Simulation summary

With revPBE, we obtain for FeTe2O5Br [P21/c, No. 14] (remark: it relaxed far from the starting structure) an E_f of -0.86 eV per atom.

With LDA, we obtain for chalcopyrite-type zinc silicon diphosphide an E_f of -0.33 eV per atom. As measured, it has a formation enthalpy of -123.9 kJ/mol.

Calculations on LiN3 (lithium azide) [C2/m, No. 12] with BLYP yield an E_f of -0.05 eV per atom. Experiment gives it a formation enthalpy of 10.8 kJ/mol (298 K).

Calculations on K3SmGa3B12S12I [P6322, No. 182] with HSE06+D3 yield an E_f of -0.92 eV per atom.

Calculations on Mn5Si3O12 [Ia-3d, No. 230] with r²SCAN yield an E_f of -2.43 eV per atom.

With PBEsol, we obtain for ZrI3 (zirconium(III) iodide) [Pmmn, No. 59] an E_f of -0.96 eV per atom. Measurements on ZrI3 (phase not stated) find a formation enthalpy of -397.48 kJ/mol, or -1.0299 eV/atom (298 K).

With r2SCAN+D4, we obtain for Pb4FeSb6S14 [P21/c] an E_f of -0.46 eV per atom.

Calculations on BiMnO3 (bismuth manganese trioxide) [C2/c, No. 15] with rev-vdW-DF2 yield an E_f of -1.56 eV per atom.

With RPBE, we obtain for Cs2CO3 [P21/c] an E_f of -1.62 eV per atom. As measured, Cs2CO3 (P21/c) has a formation enthalpy of -1139.7 kJ/mol, or -1.9687 eV/atom (298 K).

With r2SCAN+rVV10, we obtain for 2-manganese tetraphosphide [P-1, No. 2] an E_f of -0.38 eV per atom.

With revTPSS, we obtain for Hf3Ge2 [P4/mbm, No. 127] an E_f of -0.84 eV per atom.

Calculations on γ-silver monoiodide with r²SCAN yield an E_f of -0.31 eV per atom. Experiment gives it a formation enthalpy of -14.91 kcal/mol (zinc blende (γ)).

With vdW-DF-cx, we obtain for Sr-åkermanite (Sr2MgSi2O7) [P-421m] an E_f of -3.10 eV per atom. In the lab, Sr2MgSi2O7 (P-421m) shows a formation enthalpy of -921.74 kcal/mol (298 K).

Calculations on Fe2SiO4 (iron(II) orthosilicate) [Pnma, No. 62] with BEEF-vdW yield an E_f of -1.72 eV per atom. In the lab, Fe2SiO4 (Pnma) shows a formation enthalpy of -1466.3 kJ/mol (298 K).

With r2SCAN+D4, we obtain for Ba2HgS5 [Pnma] an E_f of -1.37 eV per atom.

With r²SCAN, we obtain for BaAl4Se7 [Pc] an E_f of -1.30 eV per atom.

With PBE0, we obtain for orthorhombic strontium metaplumbate an E_f of -1.73 eV per atom. Experimentally, SrPbO3 (Pnma) has a formation enthalpy of -949.4 kJ/mol (powder, 298.15 K, isoperibol solution calorimetry in 6M HCl).

With B3LYP, we obtain for Mn5Si3-type Y5Si3 an E_f of -0.76 eV per atom.

Calculations on ZrS3 (zirconium trisulphide) [P21/m, No. 11] with r2SCAN-L yield an E_f of -1.38 eV per atom. Experimentally, it has a formation enthalpy of -619.8 kJ/mol, or -1.606 eV/atom (powder, assessed value from Chemical Thermodynamics of Zirconium).

Calculations on zinc-blende CuCl [F-43m] with HSE06+D3 yield an E_f of -0.60 eV per atom. In the lab, CuCl (F-43m) shows a formation enthalpy of -137.2 kJ/mol (nantokite, 298 K).

With LDA, we obtain for LaPt [Cmcm] an E_f of -1.11 eV per atom. Measurements on LaPt (Cmcm) find a formation enthalpy of -199 kJ/mol, or -1.03 eV/atom (298 K, high temperature calorimetry).

With r²SCAN, we obtain for eta-AuSn4 [Ccce] an E_f of 0.03 eV per atom. In experiments on AuSn4 (phase not stated), the formation enthalpy is -9.25 kcal/mol (298.15 K).

Calculations on La2S3 [Pnma] with r2SCAN+D3 yield an E_f of -2.55 eV per atom. In experiments on it, the formation enthalpy is -1184 kJ/mol.

With PBEsol, we obtain for demicheleite-(I) (BiSI) [Pnma] an E_f of -0.42 eV per atom. In the lab, it shows a formation enthalpy of -121.7 kJ/mol (powder, 298 K, EMF of concentration cells).